Calculated properties

When cubic perovskite CsCaF3 is calculated with GGA-PBE, the theoretical min. direct gap is 7.296 eV.
When SiGe [P-3m1, no. 164] is calculated with GGA-PBEsol, the lattice parameter a is 3.916 Å, the unit-cell parameter c is 12.92 Å, the crystal density is 3.900 g cm⁻³, the mean nearest-neighbour (NN) spacing is 2.390 Å, the minimum first-shell distance around Ge is 2.402 Å and the d_max from Ge to its first coordination shell is 2.465 Å.
When α-quartz SiO2 (+0.8% biaxial strain in the (0001) plane) is calculated with GGA-PBE, the V/N is 14 Å³ per atom. In experiments on unstrained SiO2 (P3121), the volume is 12.56 Å³/atom (diffraction).
When an atomically thin sheet of SnSSe is calculated with GGA-PBEsol, the mean nearest-neighbour (NN) spacing is 2.664 Å, the thickness between the outermost atoms is 3.313 Å, the lattice parameter a is 3.649 Å and the ⟨dNN⟩ (Sn site, 6-fold coordination) is 2.681 Å.
We ran r²SCAN on B3AlIn2N6 [P31m] and found that its me* is 0.31 m_0.
We ran r²SCAN on ThAu [Cmcm, no. 63] and found that its V/N is 26 Å³ per atom.
We ran r2SCAN+rVV10+SOC on BiSbSTe2 [R3m, no. 160] (remark: without LO-TO splitting) and found that its ω_max(Γ) is 206 1/cm.
We ran PET-OMAD-S (machine-learned potential) on Cd4HgS5 [P3m1, no. 156] (+1.6% uniaxial strain along [0001]) and found that its energy relative to the unstrained structure is 1.368 meV per atom and its uniaxial stress (tension positive) is 1.089 GPa.
We ran GGA-PBE on B2 NiAl [Pm-3m] (at 2 GPa) and found that its V/N is 12 Å³ per atom. Measurements on NiAl (Pm-3m) at ambient pressure find a volume of 11.96 Å³/atom (diffraction).
We ran AM05 on TaInS2 [P-6m2, no. 187] (+1% uniaxial strain along [1-100]) and found that its DOS within ~0.2 eV of EF is 0.314 states/eV per atom and its average Fermi velocity is 5.099 10⁵ m/s.
We ran GGA-PBE on Ho2Cr3C6 [Cmmm, no. 65] and found that its ΔHf is 0.2 eV/atom.
We ran r²SCAN on Ga2GeSiO7 [Cm, no. 8] and found that its me* is 0.35 m_0.